DFT results

Task: estimate the DFT (r2SCAN) result for Tl6FeO4 (P63mc).
Answer: maximum site-projected spin moment 3.930 μB

Task: estimate the rev-vdW-DF2 result for orthorhombic Mn4SeTe3 (Pmm2, no. 25) (+5.4% shear strain between [100] and [001]).
Answer: maximum site-projected spin moment 3.563 μB, energy difference ΔE with respect to the unstrained lattice 2.838 meV atom⁻¹ and shearing stress 0.673 GPa

Task: estimate the LDA+U result for SbFeO3 (R3c) (spins ferromagnetic).
Answer: maximum site-projected spin moment 4.175 μB

Measurements on As2BaCo2O8 (R-3) find an ordered moment of 2.9 μB (single crystal, for Co, 4.2 K, helimagnetic, moments in (001) plane, neutron diffraction).
Q: What does DFT (r2SCAN) give for rhombohedral As2BaCo2O8 (R-3, no. 148)?
A: The maximum site-projected spin moment is 2.690 μB.

Task: estimate the PBE+U result for tetragonal Ni2O6Se (P4_2/mnm, no. 136).
Answer: maximum site-projected spin moment 1.570 μB

Q: What does PBE+U give for orthorhombic F7LiMn2Na (Imm2, no. 44)?
A: The maximum site-projected spin moment is 4.560 μB.

In experiments on FeF2 (P42/mnm), the ordered moment is 4 μB (for Fe, 23 K).
Task: estimate the WC result for rutile-type ferrous fluoride (remark: not the ground state).
Answer: maximum site-projected spin moment 3.539 μB

Task: estimate the DFT (r2SCAN) result for monoclinic Ge4Ni2O14Sr3 (C2, no. 5).
Answer: maximum site-projected spin moment 1.810 μB

Task: estimate the DFT (PBE) result for TmVO4 (I41/amd) (-1% uniaxial strain along [110]).
Answer: maximum site-projected spin moment 1.854 μB, energy difference ΔE with respect to the unstrained lattice 0.320 meV atom⁻¹ and applied uniaxial stress (σ > 0 for tension) -0.668 GPa

Q: What does DFT (PBE) give for CaNi2Zn3 (P6/mmm)?
A: The maximum site-projected spin moment is 0.000 μB.

In the lab, CaCrO3 (Pnma) shows an ordered moment of 1.38 μB (orthorhombic GdFeO3-type perovskite, powder, for Cr, 1.8 K, zero-field muon spin rotation).
Task: estimate the DFT (r2SCAN) result for orthorhombic CaCrO3 (Pnma, no. 62).
Answer: maximum site-projected spin moment 2.080 μB

Measurements on unstrained Cr2F5 (C2/c) find an ordered moment of 3.59 μB (for Cr, 2 K, neutron powder diffraction).
Task: estimate the revPBE result for monoclinic chromium(II,III) fluoride (C2/c, no. 15) (-2.25% uniaxial strain along [010], other dimensions held).
Answer: maximum site-projected spin moment 3.718 μB, energy difference ΔE with respect to the unstrained lattice 3.220 meV atom⁻¹ and applied uniaxial stress (σ > 0 for tension) -3.336 GPa